With PBEsol, we obtain for NiAgAl₂ (P4/mmm) a calculated energy band gap of 0.00 eV.

With PBEsol, we obtain for ε-elemental iron a DOS within ~0.4 eV of EF of 1.256 states/eV per atom.

In experiments on undoped ScCuO2 (3-layer polytype, R-3m), the optical gap is 3.88 eV (powder, UV-vis absorption spectra). With DD-PBE0, we obtain for a substitutional niobium impurity at the scandium site in 3R-ScCuO₂ (1 out of 7) (remark: doubtful: the run may have ended in a false, metastable or unconverged electronic or spin state) a calculated maximum gap around the Fermi energy of 1.677 eV and a calculated HOMO-LUMO energy gap ΔEHL of 0.000 eV.

Calculations on a slab model of the (110) surface of Ba₃Ga₂ (thickness ~12 Å, Sr replacing the outermost Ba atoms) with PBEsol yield an average nearest-neighbor distance of 3.034 Å, a geometric thickness (center to center of the outermost atoms) of 10.21 Å and a minimum distance d_min from a substitution site to any atom in the rest of the slab of 3.254 Å.

With PBEsol, we obtain for the (11-20) surface of Ru5Co3 (P3m1) (6.6 Å film) a calculated energy band gap of 0.00 eV.

With PBEsol, we obtain for Sc₄MgCdS₈ (F-43m) a calculated energy band gap of 1.09 eV.

Calculations on the (11-20) NaYTl₂Cl₆ surface (R-3) (t_film = 7.5 Å) with PET-OMat-S (machine-learned potential) yield an E_surf of 0.19 J m-2.

Calculations on the (010) surface of BiSO3F (P21/m) (10.6 Å film) with LDA yield an ionization potential (IP) of 6.29 eV.

With HSE06, we obtain for a (11-20)-oriented surface of strontium hexafluorogermanate (SrGeF₆) (R-3m) (t_film = 10.7 Å) an average nearest-neighbor distance of 1.904 Å, a film thickness measured between the outermost atomic centers of 9.791 Å and a minimum distance between any two atoms of 1.777 Å.

In the lab, Rb2ZrCl4Br2 (alloy, Fm-3m) shows an optical gap of 3.78 eV (optical band gap). Calculations on Rb₂ZrCl₄Br₂ (I4/m) with GAM yield a calculated energy band gap of 3.23 eV.

With LDA, we obtain for the (11-20) surface of MgHfAs2 (R-3m) (5.7 Å film) (remark: doubtful: it includes the strain energy of another functional's geometry) an E_surf of 1.47 J m-2.

Calculations on In₂Ga₃As₃Sb₂ (Cm) with PBEsol yield an E_f of -0.17 eV/atom.

With HSE06, we obtain for neutral lithium at an interstitial site in Ba₂SrB₂O₆ (C2/m) (33-atom supercell, elemental reference states) (remark: doubtful: it includes the strain energy of another functional's geometry) a defect formation enthalpy ΔHf of 1.57 eV.

Calculations on SrCuMnSe₃ (P2₁/m) with HISS yield a net spin moment of 0.67 μB per atom.

With HSE06, we obtain for Pb substituting for Al in BaZn3Al4 (P4/mmm) (1 in 16) an energy of substitution of 0.25 eV.

Calculations on a neutral ruthenium-on-iodine antisite defect (site 2 of 5) in Y₆RuI₁₀ (P-1) (34-atom host supercell) with PBEsol yield a net magnetic moment of the simulation cell (spin only) of 1 μB and a largest on-site spin moment of 0.115 μB.

Calculations on Ag₂Al (Cm) with r²SCAN yield a lattice constant a of 10.40 Å, a b lattice parameter of 2.913 Å and a unit-cell edge length c of 6.742 Å.

Calculations on the (101) surface of Rh4CoAl5 (P4/mmm) (11.6 Å film) with MS-PBEl yield a largest on-site spin moment of 0.850 μB.

With r2SCAN+rVV10+SOC, we obtain for a substitutional vanadium impurity at the zirconium site in Zr₃Mo₃N₄ (R32) (1 out of 12) (remark: doubtful: it includes the strain energy of another functional's geometry) an energy of substitution of 1.11 eV.

Calculations on a neutral Te vacancy (next to 4 Hg) in Hg3ZnTe4 (Amm2) (32-atom cell) with HSE06 yield a calculated maximum gap around the Fermi energy of 1.072 eV and a calculated HOMO-LUMO energy gap ΔEHL of 1.072 eV.

Calculations on a neutral aluminum-site vacancy (next to 1 As and 3 Sb) in InAl₃AsSb₃ (Amm2) (32-atom supercell, elemental reference states) with PET-MAD-S 1.6 (machine-learned potential) yield a defect formation enthalpy ΔHf of 3.04 eV.

Calculations on Si substituting for N (site 1 of 2) in orthorhombic ZnGeN2 (Pna21) (1 in 16) with mBEEF yield a net magnetic moment of the simulation cell (spin only) of 1 μB and a largest on-site spin moment of 0.216 μB.

With HSE06, we obtain for a substitutional cobalt impurity at the copper site (site 1 of 2) in enargite-type Cu₃SbS₄ (1 out of 12) an energy of substitution of 1.70 eV.

Calculations on a neutral selenium-on-tin antisite defect (site 2 of 2) in Ta₂Sn₃Se₁₀ (P-1) (30-atom supercell, elemental reference states) with vdW-DF-cx (remark: doubtful: it includes the strain energy of another functional's geometry) yield a defect formation enthalpy ΔHf of 1.61 eV.